DFT results

CuRuSi2 [P4/mmm] by PET-OMat-S (machine-learned potential) (remark: without LO-TO splitting) -> maximum zone-center phonon frequency (no LO-TO splitting) 444 1/cm
CoIrO8Sb2 [P-1], -1.5% isotropic strain within the (010) plane by r²SCAN -> DOS within ~0.4 eV of EF 0.388 states/eV per atom, E_strain 2.734 meV atom⁻¹, mean in-plane stress σ∥ (positive = tensile) -2.517 GPa
TaNbRh6 [P4/mmm], -4.5% biaxial strain in the (001) plane, other dimensions held by PET-OMAD-S (machine-learned potential) -> E_strain 122.7 meV atom⁻¹, mean in-plane stress σ∥ (positive = tensile) -35.16 GPa
Au4Pt4Zr [I4/mmm] by PET-OMat-S (machine-learned potential) -> K0 184 GPa
NbSe2 [P63/mmc] by HSE06+D3(BJ) -> DOS within ~0.4 eV of EF 0.502 states/eV per atom
C3F6 [P-1], under 1 GPa by DD-r²SCANH -> calculated VBM–CBM gap 9.8 eV
O6PtSb2Sr [R3] by r²SCAN (remark: doubtful: it relaxed to a cell whose proportions differ from the given one's by over 8%) -> cell volume per atom 17 Å^3/atom
Pd6TiY [Pmm2] by DFT-LDA -> DOS within ~0.2 eV of EF 0.410 states/eV per atom
PtW3 [Pm-3n], -1% isotropic strain within the (001) plane by EAM (force field) -> cell volume per atom 16 Å^3/atom
GeSe2 [Fdd2], -2.4% isotropic strain within the (100) plane by r²SCAN -> maximum first-shell bond length around selenium 2.378 angstrom, strain along the (100) plane normal 1.532 %
B3 BeTe by B3PW91 -> calculated minimum direct band gap 4.888 eV; vs experiment: smallest direct gap = 4.1 eV (298 K)
CaInLaLi [P-43m] by HSE (remark: doubtful: it includes the strain energy of another functional's geometry) -> relative energy E_rel (reference: F-43m ordering) 35.20 meV atom⁻¹
MgSe2 [Pnnm] by WC -> calculated VBM–CBM gap 0.9 eV
TiPt8 [I4/mmm], -1% uniaxial strain along [110] by GFN1-xTB (tight binding) -> cell volume per atom 17 Å^3/atom; vs experiment: unstrained TiPt8 (I4/mmm): volume = 14.96 Å³/atom (diffraction)
CuP2U [I4/mmm] by GGA-PBEsol -> lattice parameter along the a axis 3.722 angstrom, c-axis length 18.19 angstrom, crystal density 9.578 g cm⁻³, ⟨dNN⟩ 2.534 angstrom, shortest Cu–X distance (X in the first shell) 2.389 angstrom, maximum first-shell bond length around copper 2.632 angstrom; vs experiment: a = 3.803 Å (tabulated in-plane U-U distance); CuP2U (tetragonal): density = 9.01 g/cm³
C6H6N2OS2 [P21], at 1 GPa by DD-PBE0 -> calculated minimum direct band gap 3.620 eV
AgTi [R-3m] by r²SCAN -> cell volume per atom 17 Å^3/atom; vs experiment: AgTi (P4/mmm): volume = 17.17 Å³/atom (diffraction)
K2Ga2As3 [P21/c] by GGA-PBEsol -> directional harmonic mean hole mass ⟨1/mh*⟩⁻¹ 0.372 mₑ
MgMn3Ni3Sc5 [Imm2] by HSE -> DOS within ~0.4 eV of EF 0.299 states/eV per atom, spin polarisation in the vicinity of the Fermi level 73.77 %, largest on-site spin moment 4.389 μB
O2Si [I41/amd] by non-SCC DFTB (tight binding) -> relative energy E_rel (reference: C2/m structure) 101.3 meV atom⁻¹
In3N2Sb [P31m], under uniaxial strain of -1% in the [0001] direction by GGA-PBEsol -> DOS within ~0.4 eV of EF 0.219 states/eV per atom, E_strain 0.645 meV atom⁻¹, tension-positive uniaxial stress -1.084 GPa
TaCoIrAl5 [P2], Pmm2 order by r²SCAN -> lattice parameter along the a axis 3.634 angstrom, b-axis length 8.207 angstrom, c-axis length 3.824 angstrom, crystal density 8.258 g cm⁻³, ⟨dNN⟩ 2.594 angstrom
Sc4PSe3 [I4/mmm], on the lattice of Sc4AsSe3 by DFT-LDA -> calculated VBM–CBM gap 0.0 eV
La3LuO9Sc2 [P3m1] by B3PW91 -> calculated minimum direct band gap 4.767 eV
CuRu4Ta3 [Pmmm], under uniaxial strain of +2% in the [001] direction by r²SCAN -> calculated VBM–CBM gap 0.0 eV
Br5CaTi [C2/c] by HSE (remark: doubtful) -> directional harmonic mean hole mass ⟨1/mh*⟩⁻¹ 4.961 mₑ
GeNi3Pt3Si2 [I-4m2], under 6 GPa by MS0 -> DOS within ~0.2 eV of EF 0.306 states/eV per atom
CrCuPd6 [P4/mmm] by HSE (remark: not the ground state) -> net spin moment 0.3 μ_B/atom
ordered SnSe1.5Te0.5 [P-6m2] by rev-vdW-DF2 -> enthalpy of formation -0.1 eV per atom
AuRuTi4 [P4/mmm] by rMS-RPBEl -> calculated VBM–CBM gap 0.0 eV
AlSe4W [C2/m] by GGA-PBEsol -> enthalpy of formation -0.5 eV per atom
ordered Ga0.625Al0.375Bi [Amm2] by TPSS -> calculated VBM–CBM gap 0.0 eV